DFT results

compound; space group; case; theory; remark; result; experimental value
ordered W0.25Mo0.75N; P63mc; (0001)-plane biaxial strain: +2%, cell clamped out of plane; WC; -; average DOS within approximately ±0.4 eV of the Fermi level 0.395 states/eV per atom; -
TiMo; Cmmm; -; LDA; -; "lattice parameter along the a axis 3.104 Å; lattice parameter b 4.602 Å; lattice parameter c 4.203 Å; crystal density 7.956 g/cm³; mean nearest-neighbor separation 2.612 Å; shortest Ti–X distance (X in the first shell) 2.612 Å"; -
2H-PbI2; P-3m1; -1.2% biaxial strain in the (0001) plane; SevenNet-l3i5+D3(BJ) (machine-learned potential); -; volume per atom 41.4 Å^3/atom; unstrained PbI2 (P-3m1): volume 41.79 Å³/atom (diffraction)
Hf2CaBaO6; Imm2; -; RPBE; -; calculated minimum direct band gap 4.212 eV; -
tantalum nitride; P-6m2; same cell size and shape as WN; PBEsol; -; K0 454 GPa; TaN (P-6m2): bulk modulus 369 GPa (powder, synchrotron XRD in a diamond anvil cell to 41 GPa)
Ti2CaBaO6; P4/mmm; +1% strain applied along the [001] axis; PW91; doubtful; hole eff. mass (directional harmonic avg.) 1.147 m_0; -
BaSrSi4; I-4m2; -; PBEsol; -; "lattice parameter along the a axis 4.497 Å; lattice parameter c 13.92 Å; crystal density 3.979 g/cm³; mean nearest-neighbor separation 2.635 Å; shortest Si–X distance (X in the first shell) 2.310 Å; maximum first-shell Si–neighbour separation r_max 2.521 Å"; -
copper gallium sulfide; Ama2; -; PBEsol; -; relative energy E_rel (reference: I-42d ordering) 45.19 meV atom⁻¹; -